crystal & space group & system & observed & functional & remark & result \\
\hline
Ta2SnMnO8 & C2/m, #12 & ε_biax = +2.4% in the (100) plane & - & PW91 & - & maximum local spin moment 4.260 μB \\
SnHf3O8 & P3m1 & - & - & HSE06@PBE & - & theoretical band gap Eg 5.55 eV \\
ReMo3S8 & Imm2, #44 & uniaxially strained by +0.75% along [100] & - & PBE+D3(BJ) & - & D(E) averaged from about 0.4 eV below to about 0.4 eV above EF 0.249 states/eV per atom; E_strained − E_unstrained 0.480 meV atom⁻¹; tension-positive uniaxial stress 1.234 GPa \\
SiGe & P63/mmc, #194 & uniaxially strained by -1.2% along [11-20] & - & PET-OMat-S (machine-learned potential) & - & softest optical mode frequency at q = 0 (negative if unstable) 64.08 1/cm \\
InGaS3 & R32 & - & InGaS3 (P61): band gap = 2.73 eV (imaging spectroscopic ellipsometry) & DFT-LDA & - & theoretical Eg (direct) 0.539 eV \\
TiHfInCuO6 & R3, #146 & - & - & DFT (PBE) & doubtful & hole eff. mass (directional harmonic avg.) 3.917 m0 \\
SnGeF8 & C2/m, #12 & - & - & PBE+D3(BJ) & - & cell length a 9.236 Å; b 4.008 Å; c 7.945 Å; crystallographic density Dx 4.280 g/cm³; mean nearest-neighbour distance 1.858 Å; β (conventional cell) 115.1 degrees \\
Sn2SeTe & R-3m, #166 & - & - & DFT-LDA & - & formation enthalpy -0.31 eV atom⁻¹ \\